DFT results

We ran DFT-PBEsol on VFeO3 [R32, No. 155] and found that its unit-cell edge length a is 4.988 Å, its c lattice constant is 13.60 Å, its mass per unit volume is 5.262 g/cm3 and its average nearest-neighbor distance ⟨dNN⟩ is 1.951 Å.

When ZnSnN2 (zinc tin nitride) [R-3m, No. 166] is calculated with HSE06@PBE, the computed direct band gap is 1.967 eV.

We ran rVV10 on PbCdSe2 [P4/mmm, No. 123] (remark: without LO-TO splitting) and found that its highest optical phonon frequency at Γ is 119 cm⁻¹.

We ran DFT (LDA) on high-pressure rhombohedral KO3Cl and found that its cell volume per atom is 14 Å³ per atom. Experimentally, KO3Cl (P21/m) has a volume of 17.05 Å³/atom (diffraction).

When Al5P3As2 [I-4m2, No. 119] is calculated with optB88-vdW (remark: doubtful), the effective mass of electrons is 0.38 m_e.

When WCrGe2Si2 [Amm2, No. 38] (+3% biaxial strain in the (001) plane) is calculated with r²SCAN+SOC, the strain-induced change in total energy is 30.85 meV per atom and the mean in-plane normal stress in the tension-positive convention is 11.48 GPa.

When Cd3ZnSe4 [Pc, No. 7] is calculated with DFT-PBEsol, the directionally averaged hole effective mass (harmonic mean) is 0.177 m_e and the E − E(P21 ordering) is 2.733 meV per atom.

We ran optB88-vdW on TaSi2C3 [Cm, No. 8] and found that its N(E) within ~0.4 eV of EF is 0.284 states/eV per atom.

We ran DFT-PBEsol on Y3Sc2InN6 [Pm, No. 6] and found that its directionally averaged hole effective mass (harmonic mean) is 0.435 m_e.

When LiCaAlF6 (lithium calcium aluminium fluoride) [P-31c, No. 163] (+1.5% biaxial strain in the (0001) plane) is calculated with PET-OMat-S (machine-learned potential), the cell volume per atom is 12 Å³ per atom. Experiment gives unstrained LiCaAlF6 (P-31c) a volume of 11.57 Å³/atom (diffraction).

When SnSiS2Te2 [Pm] is calculated with PBE+D3(BJ), the heat of formation is -0.2 eV/atom.

When Sr2HfZrO6 [I4/m] is calculated with HSE06@PBE, the computed band gap is 5.7 eV.

When AlTaC2 [P63mc, No. 186] is calculated with PBE0, the computed band gap is 2.1 eV.

We ran PET-MAD-S 1.6 (machine-learned potential) on AlIn2GaO6 [R3] and found that its bulk modulus B0 is 202 GPa.

We ran DFT (LDA) on Fe2Co2Pt3 [I4mm, No. 107] and found that its N(E) within ~0.2 eV of EF is 0.920 states/eV per atom, its degree of spin polarisation around EF is -53.03 % and its largest atomic spin magnetic moment is 2.832 μ_B.

We ran MACE-MPA-0 (machine-learned potential) on Ba3ZrNbSnO9 [Amm2, No. 38] and found that its bulk modulus B0 is 120 GPa.

When WMo [Cmmm, No. 65] is calculated with EAM (force field), the relative energy vs. the P4/mmm polymorph is 2.87 meV per atom.

When InGa3Al2N6 [Cm, No. 8] (+2% biaxial strain in the (001) plane, other dimensions held) is calculated with HSE06@PBE, the computed band gap is 2.7 eV.

When Li2MgSn [P63/mmc, No. 194] is calculated with PET-MAD-S 1.6 (machine-learned potential), the GH is 22.86 GPa, the E_VRH is 55.32 GPa, the C11 is 90.07 GPa, the C12 is 30.09 GPa, the C13 is -0.17 GPa and the C33 is 61.00 GPa.

We ran optB88-vdW on SiO2 (silicon(IV) oxide) [Pna21, No. 33] (+1.6% uniaxial strain along [001]) and found that its computed band gap is 5.9 eV. Experiment gives unstrained SiO2 (α-quartz, P3121) a band gap of 8.9 eV.

We ran MACE-MPA-0 (machine-learned potential) on GaAlP2 [P3m1, No. 156] and found that its cell volume per atom is 21 Å³ per atom.

When a 2D form of V2S3Se (+4% biaxial strain in its plane) is calculated with r²SCAN+rVV10 (remark: doubtful), the electron affinity χ is 5.9 eV.

We ran DFT-PBEsol on Rb3BrI2 [P4/mmm, No. 123] and found that its static k value is 8.

We ran DFT (LDA) on VSnS3Se [P3m1, No. 156] (-3.6% uniaxial strain along [1-100]) and found that its N(E) within ~0.2 eV of EF is 0.377 states/eV per atom, its degree of spin polarisation around EF is 69.03 % and its largest atomic spin magnetic moment is 1.075 μ_B.